First-principles data

Calculations on Ti3TaNb2W3Al3 (Imm2) (-1% biaxial strain in the (001) plane) with PET-OMat-S+D3(BJ) (machine-learned potential) yield a mean atomic volume of 16.0 Å³ per atom.

With r2SCAN+SOC, we obtain for TaNb3Mo4 (Pmmm) a mean atomic volume of 16.7 Å³ per atom.

With DFT-PBEsol, we obtain for Al6MoWCo4 (I4/mmm) an E_f of -0.39 eV atom⁻¹.

With DFT (r2SCAN), we obtain for beta-NaFeO2-type ZnGeN2 (+2% uniaxial strain along [100]) a low-frequency dielectric constant of 10.2.

Calculations on LaY2Ga (Pmm2) with DFT-PBEsol yield a density of 5.856 g/cm^3, a mean distance to the closest neighbouring atom of 3.160 angstrom, an a-axis length of 3.586 angstrom, a unit-cell parameter b of 4.125 angstrom, a length of lattice vector c of 7.407 angstrom and an average distance from the Ga site to its 12 nearest neighbors of 3.310 angstrom.

Calculations on YCdInO4 (R3m) with DFT-PBEsol yield a density of 6.026 g/cm^3, a mean distance to the closest neighbouring atom of 2.181 angstrom, an a-axis length of 3.596 angstrom, a length of lattice vector c of 28.07 angstrom and an average distance from the Y site to its 5 nearest neighbors of 2.151 angstrom.

Calculations on TaRu2In (Fm-3m) with hybrid DFT (HSE06) yield an E_f of -0.59 eV atom⁻¹.

Calculations on Zr5CN4 (P-6m2) with TM (remark: doubtful: it includes the strain energy of another functional's geometry) yield an E_f of -1.24 eV atom⁻¹.

With PBEsol+SOC, we obtain for Fe2Sb2O7 (C2/m) (on the lattice of Fe2As2O7) a density of electronic states g(E) within roughly 0.4 eV on either side of the Fermi level of 0.552 states/eV per atom, a largest single-site spin moment (m_max) of 3.625 Bohr magnetons and a max. abs. orbital moment on a single atom of 0.049 Bohr magnetons.

Calculations on Cu2CdZnO4 (I-42m) with DFT (r2SCAN) yield a mean atomic volume of 11.0 Å³ per atom.

With DFT (r2SCAN), we obtain for Ca4LaB3O10 (Cm) (remark: without LO-TO splitting) an ω_max(Γ) of 1342 cm^-1.

Calculations on Sc2Se3 (R-3) with DFT (r2SCAN) yield an electron effective mass m* of 1.09 mₑ.

Calculations on ScTiGe (P4/nmm) with hybrid DFT (HSE06) yield a calculated bandgap energy of 0.00 eV.

Calculations on La4Mg3Ga (R-3m) (+3% uniaxial strain along [1-100]) with MACE-MPA-0 (machine-learned potential) yield a softest optical mode frequency at q = 0 (negative if unstable) of 54.61 cm^-1.

With PET-OMAD-S (machine-learned potential), we obtain for Sc3TlC (Pm-3m) a mean atomic volume of 18.2 Å³ per atom.

Calculations on MnFe2Si3 (Cmmm) with DFT-PBEsol yield a longitudinal acoustic velocity (polycrystalline average) of 7.866 km/s, an isotropic aggregate V_S of 4.488 km/s and a θ_D from elastic constants of 633.7 K.

Experiment gives Co2Si (Pnma) a volume of 10.89 Å³/atom (diffraction). With TM, we obtain for Co2Si (Fm-3m) a mean atomic volume of 11.8 Å³ per atom.

Calculations on BeMg4S4Te (R3m) with PET-OMAD-S (machine-learned potential) yield a softest optical mode frequency at q = 0 (negative if unstable) of 26.72 cm^-1.

With HSE06+D3(BJ), we obtain for CuZnCl3 (Cmc2_1) a calculated minimum direct energy gap of 3.245 eV and a m_h* (harmonic average over directions) of 3.458 mₑ.

Calculations on NbVAu2Al2 (C2/m) with BEEF-vdW yield a density of electronic states g(E) within roughly 0.4 eV on either side of the Fermi level of 0.772 states/eV per atom, a spin polarization near E_F of 15.98 % and a largest single-site spin moment (m_max) of 1.868 Bohr magnetons.

With r2SCAN+D3(BJ), we obtain for HfVSe2Te2 (P2/m) an average distance from the V site to its 6 nearest neighbors of 2.687 angstrom.

Calculations on Cu2TeI6 (R-3) with r2SCAN+D3(BJ) (remark: without LO-TO splitting) yield an ω_max(Γ) of 184 cm^-1.

With WC, we obtain for Mn2PtGe (P4/mmm) a magnetic moment of 1.57 μ_B/atom.

Calculations on MgAg2SiS4 (I-42m) with DFT (LDA) (remark: without LO-TO splitting) yield an ω_max(Γ) of 502 cm^-1.